First-principles data

| Compound | Space group | Functional | Remark | Result | experiment |
|---|---|---|---|---|---|
| D03 trimanganese silicide | - | vdW-DF3-opt2 | - | a-axis lattice constant 5.581 Å | a = 5.722 Å (BiF3 type, superstructure cell) |
| Cu2Sb-type dimanganese antimonide | - | LAK | - | a-axis lattice constant 4.318 Å; cell parameter along the c axis 6.575 Å | a = 4.078, c = 6.557 Å (tetragonal Cu2Sb-type) |
| YbAgGe | P-62m | PBEsol | - | a-axis lattice constant 7.011 Å; cell parameter along the c axis 4.207 Å | a = 7.05, c = 4.14 Å (ZrNiAl type, 298 K) |
| beryllonite (sodium beryllium phosphate) | P21/c | PBE0 | - | a-axis lattice constant 8.146 Å; lattice parameter b 7.825 Å; cell parameter along the c axis 16.370 Å; ∠(a, c) 119.77 ° | - |
| Ti-Au compound TiAu2 | I4/mmm | r²SCAN | - | a-axis lattice constant 3.434 Å; cell parameter along the c axis 8.586 Å | a = 3.43 Å |
| BaMn2Sb2 | I4/mmm | AM05 | - | a-axis lattice constant 4.309 Å; cell parameter along the c axis 13.691 Å | a = 4.418, c = 14.4 Å (powder, Guinier X-ray diffraction) |
| Cs2CrO4 (dicesium chromate) | Pnma | HSE06+D3 | - | a-axis lattice constant 8.343 Å; lattice parameter b 6.229 Å; cell parameter along the c axis 11.098 Å | a = 8.363, b = 6.226, c = 11.135 Å (diffraction, on the paper's own axes) |
| B11Ba4FO20 | Cmc21 | HSE06 | - | a-axis lattice constant 18.883 Å; lattice parameter b 10.774 Å; cell parameter along the c axis 8.671 Å | a = 18.811, b = 10.715, c = 8.603 Å (296 K, diffraction, on the paper's own axes) |
| CuF | F-43m | MS2 | - | a-axis lattice constant 4.792 Å | - |
| YbP | Fm-3m | vdW-DF3-opt2 | - | a-axis lattice constant 5.567 Å | a = 5.551 Å (diffraction) |
| MnPS3 (manganese thiophosphate) | C2/m | SCAN | - | a-axis lattice constant 6.045 Å; lattice parameter b 10.476 Å; cell parameter along the c axis 6.950 Å; ∠(a, c) 106.61 ° | a = 6.083, b = 10.534, c = 6.801 Å (powder XRD refinement, on the paper's own axes) |
| fcc elemental rhodium | - | r2SCAN0 | - | a-axis lattice constant 3.764 Å | a = 3.803 Å (fcc, 293 K) |
| Pr3Ga3Ge2O10S3 | P-62c | PBE+D3 | - | a-axis lattice constant 10.122 Å; cell parameter along the c axis 7.407 Å | - |
| alpha-germanium(II) telluride | - | vdW-DF2 | - | a-axis lattice constant 4.362 Å; cell parameter along the c axis 12.302 Å | a = 4.156, c = 10.663 Å (rhombohedral, hexagonal axes) |
| rhombohedral cesium triiodogermanate | - | vdW-DF-cx | - | a-axis lattice constant 8.290 Å; cell parameter along the c axis 10.345 Å | a = 8.358, c = 10.61 Å (293 K, diffraction) |
| Ga2SnGeS6 | Fdd2 | HSE06+D3 | D3 may have made this false; it relaxed far from the starting structure | a-axis lattice constant 7.158 Å; lattice parameter b 45.031 Å; cell parameter along the c axis 11.456 Å | a = 7.229, b = 45.366, c = 11.607 Å (298 K, diffraction, on the paper's own axes) |
| O'3-NaNiO2 | C2/m | optB88-vdW | - | a-axis lattice constant 5.424 Å; lattice parameter b 2.853 Å; cell parameter along the c axis 5.558 Å; ∠(a, c) 111.20 ° | a = 5.319, b = 2.845, c = 5.583 Å (Rietveld refinement of powder X-ray and neutron diffraction, on the paper's own axes) |
| SmAlO3 | Pnma | vdW-DF2 | - | a-axis lattice constant 5.434 Å; lattice parameter b 7.653 Å; cell parameter along the c axis 5.399 Å | a = 5.29, b = 7.474, c = 5.291 Å (diffraction, on the paper's own axes) |
| CsCl-type AuY | - | vdW-DF-cx | - | a-axis lattice constant 3.555 Å | a = 3.559 Å (CsCl type, 298 K) |
| Li2B4O7 (LB4) | I41cd | r²SCAN | - | a-axis lattice constant 9.443 Å; cell parameter along the c axis 10.471 Å | a = 9.479, c = 10.29 Å (tetragonal, single crystal) |
| titanite (calcium titanosilicate) | C2/c | revPBE+D3 | - | a-axis lattice constant 6.556 Å; lattice parameter b 8.725 Å; cell parameter along the c axis 7.033 Å; ∠(a, c) 113.56 ° | - |
| ClF6Na3Sn2 | R-3c | revPBE+D3 | - | a-axis lattice constant 5.790 Å; cell parameter along the c axis 43.217 Å | a = 5.741, c = 43.503 Å (296 K, X-ray diffraction) |
| orthorhombic calcium dichloride | Pnnm | r2SCAN0 | - | a-axis lattice constant 6.249 Å; lattice parameter b 6.491 Å; cell parameter along the c axis 4.155 Å | a = 6.261, b = 6.429, c = 4.167 Å (298 K, X-ray powder diffraction, on the paper's own axes) |
| Heusler Co2MnSn | - | RPBE | - | a-axis lattice constant 6.042 Å | a = 5.999 Å (L2_1 Heusler) |